SrAu2Ge2 (I4/mmm): theory against experiment

Lattice constant a
- calculated, r2SCAN: 4.587 Å
- expt.: 4.51 Å (single crystal, single-crystal X-ray diffraction)

Lattice constant c
- calculated, r2SCAN: 10.53 Å
- expt.: 10.35 Å (ThCr2Si2 type, X-ray diffraction)

Density
- calculated, PBE: 9.4 g/cm³
- calculated, LDA: 10.24 g/cm³
- calculated, r2SCAN: 9.7 g/cm³
- calculated, r2SCAN+rVV10: 9.87 g/cm³
- expt.: 9.89 g/cm³ (ThCr2Si2 type, X-ray density, X-ray diffraction)

Volume
- calculated, WC: 21.93 Å³/atom
- calculated, MACE-MPA-0 (machine-learned potential): 22.85 Å³/atom
- calculated, LDA: 20.33 Å³/atom
- calculated, TPSS: 22.45 Å³/atom
- calculated, r2SCAN+rVV10: 21.09 Å³/atom
- calculated, PBE: 22.15 Å³/atom
- calculated, optPBE-vdW: 23.15 Å³/atom
- calculated, PBEsol: 21.65 Å³/atom
- calculated, rev-vdW-DF2: 22.79 Å³/atom
- calculated, r2SCAN: 21.45 Å³/atom
- expt.: 21.05 Å³/atom (diffraction)